TaMo<sub>3</sub> (Cmmm) by LDA => volume 15.6 Å³/atom
strontiofluorite (strontium fluoride) by optB88-vdW => volume 16.5 Å³/atom; vs measured: volume 15.54 Å³/atom (diffraction)
NbAlC (P4/nmm) by r²SCAN => volume 13.1 Å³/atom
CaZn<sub>2</sub>P<sub>2</sub> (P-3m1), -1% uniaxial strain along [0001] by r²SCAN => volume 18.9 Å³/atom; vs measured: unstrained CaZn2P2 (P-3m1): volume 19.31 Å³/atom (diffraction)